With PBEsol, we obtain for Na2HCl (R-3m) an elastic tensor component C13 of 13.73 GPa, an elastic tensor component C33 of 45.22 GPa, an elastic tensor component C44 of 16.20 GPa, a ν_VRH of 0.255, a longitudinal sound velocity vl (polycrystalline) of 4.773 km/s and a transverse sound velocity vt of the polycrystalline aggregate of 2.738 km/s.
With r²SCAN+rVV10, we obtain for CdCl2-type NiO2 (C2/m starting geometry) (remark: doubtful: it includes the strain energy of another functional's geometry) a total-energy difference E − E_I4/m of -44.95 meV/atom.
With PBE, we obtain for In2GeSiO7 (Cm) (-1.5% equibiaxial strain in (001)) a strain energy of 3.139 meV/atom and a mean biaxial stress (tension positive) of -2.362 GPa.
Calculations on Cu2InGaO4 (P-3m1) (under uniaxial strain of +1.5% in the [0001] direction, other dimensions fixed) with PBEsol yield a strain energy of 3.268 meV/atom and a σ (uniaxial, tension positive) of 5.953 GPa.
With MACE-MPA-0 (machine-learned potential), we obtain for CsMn2P2 (I4/mmm) (+1.6% equibiaxial strain in (001)) a strain energy of 4.001 meV/atom and a mean biaxial stress (tension positive) of 1.834 GPa.
Calculations on chalcopyrite CdGeAs2 (I-42d) (+0.75% biaxial strain in the (001) plane) with MACE-MPA-0 (machine-learned potential) yield a frequency of the lowest Γ-point optical mode (negative values denote imaginary frequencies) of 38.50 cm⁻¹.
Calculations on Sr3VRuO7 (I4mm) with r2SCAN yield a maximum local spin moment of 0.820 μB.
With rSCAN, we obtain for Ta2ZrC3 (I4/mmm) a D(E) averaged from about 0.2 eV below to about 0.2 eV above EF of 0.280 states/eV per atom.
Calculations on Li4Au3Cu3Ge2 (Cm) (+2.4% equibiaxial strain in (010)) with PET-MAD-S 1.6 (machine-learned potential) yield a volume per atom of 16.7 Å³/atom.
Experimentally, AgAuF4 (I4/mcm) has a volume of 15.12 Å³/atom (diffraction). With PBE+D3(BJ), we obtain for AgAuF4 (I4/mcm) a volume per atom of 15.3 Å³/atom.
With MACE-MPA-0 (machine-learned potential), we obtain for MoCo (P4/mmm) a formation enthalpy of 0.14 eV per atom.
With PBEsol, we obtain for TaW4 (C2/m) a shortest Ta–neighbor distance in the first coordination shell of 2.754 Å and a maximum first-shell bond length around tantalum of 2.761 Å.